| Compound | Space group | Functional | Result | measured |
|---|---|---|---|---|
| Au2Rb2P2Se6 | C2/m | DFT-HSE06 | calculated E_g (direct) 1.92 eV | band gap = 1.95 eV (powder, 295 K, diffuse reflectance absorption edge) |
| zirconium gallium boride (Zr5Ga3B) | P63/mcm | DFT-r2SCAN | magnetization M 0.00 Bohr magnetons per atom | - |
| BiPbSbTe4 | R-3m | DFT-r2SCAN | magnetization M 0.00 Bohr magnetons per atom | - |
| K2Ba4Nb2O11 | P1 | DFT-r2SCAN | calculated density 4.99 g/cc; atomization energy per atom 5.57 eV atom⁻¹ | - |